Simulation summary

When CuAu-ordered AlCuSe2 is calculated with r²SCAN+rVV10, the formation energy is -0.7 eV/atom.

When CuMn14S14I (I-4) is calculated with DFT-HSE06, the formation energy is -1.1 eV/atom.

When As2Cu2Zr (P63/mmc) is calculated with r²SCAN+rVV10, the formation energy is -0.5 eV/atom.

When O5V2 (I-4) is calculated with r²SCAN+U, the formation energy is -2.2 eV/atom. When O5V2 (Pmmn) is measured, the formation enthalpy is -373 kcal/mol (298 K).

When AsDy15O24 (P1) is calculated with DFT-r2SCAN, the formation energy is -3.7 eV/atom.

When BGa4Ni12 (P4/mmm) (NSP calculation) is calculated with DFT-r2SCAN, the formation energy is -0.3 eV/atom.

We ran DFT-r2SCAN on As3Ga3HgSe2Zn (Cm) and found that its formation energy is -0.5 eV/atom.

We ran r²SCAN+rVV10 on Ge6Hf4SbTe (Amm2) and found that its formation energy is -0.6 eV/atom.

When BaCu2O2 (I41/amd) is calculated with r²SCAN+rVV10, the formation energy is -1.5 eV/atom.

We ran r²SCAN+rVV10 on CsGe3Ni3 (P-3m1) and found that its formation energy is -0.2 eV/atom.

When Ge4Se3Te (R3m) is calculated with r²SCAN+rVV10, the formation energy is -0.1 eV/atom.

When As2CaSn (I-42d) is calculated with HSE06+D3, the formation energy is -0.6 eV/atom.

When Ca8Ga12O25(O2) (R3m) is calculated with HSEsol, the formation energy is -2.4 eV/atom.

When Hf2N9Ti7 (P-31m) (NSP calculation) is calculated with DFT-r2SCAN, the formation energy is -1.9 eV/atom.

We ran DFT-PBEsol on C5CaTa4 (R-3m) and found that its formation energy is -0.5 eV/atom.

When AlCsO10Th2Ti2 (P21/c) is calculated with DFT-r2SCAN, the formation energy is -3.5 eV/atom.

When LaSiZr2 (P42/n) is calculated with DFT-r2SCAN, the formation energy is -0.4 eV/atom.

We ran r²SCAN+rVV10 on Li3Lu3Pd4Te14 (P3m1) and found that its formation energy is -0.8 eV/atom.

We ran DFT-r2SCAN on LaNi8P2 (C2/m) and found that its formation energy is -0.5 eV/atom.

We ran DFT-r2SCAN on CuN21Ti27 (Cm) and found that its formation energy is -1.7 eV/atom.

We ran DFT-r2SCAN on AuC4Pt2Ti5 (P-3m1) and found that its formation energy is -0.8 eV/atom.

When Cd3Pb5S8 (R-3m) is calculated with r²SCAN+rVV10, the formation energy is -0.7 eV/atom.

When CsLaOs4Si4 (P4/mmm) is calculated with DFT-PBEsol, the formation energy is -0.3 eV/atom.

We ran HSE06+D3 on KSb (P3221) and found that its formation energy is -0.4 eV/atom. When KSb (P21/c) is measured, the formation enthalpy is -82.42 kJ/mol (298.15 K, National Bureau of Standards selected value).

When LiAgHgGeS4 (Pc) is calculated with DFT-r2SCAN, the formation energy is -0.6 eV/atom.

When H6Pr4Se15Th6 (P63/m) is calculated with DFT-r2SCAN, the formation energy is -1.8 eV/atom.

We ran DFT-r2SCAN on B6Mg2Ni21 (Fm-3m) and found that its formation energy is -0.3 eV/atom.

We ran DFT-r2SCAN on C6CuHf15N10 (Im-3m) (NSP calculation) and found that its formation energy is -1.5 eV/atom.

When Na6O8Se (P21/m) (NSP calculation) is calculated with DFT-r2SCAN, the formation energy is -1.3 eV/atom.

We ran DFT-r2SCAN on La5Ni11 (R3m) and found that its formation energy is -0.2 eV/atom.

We ran r²SCAN+rVV10 on Be2GeTe4 (P-42c) and found that its formation energy is -0.2 eV/atom.

When B13Be2Y (C2/m) is calculated with DFT-r2SCAN, the formation energy is -0.1 eV/atom.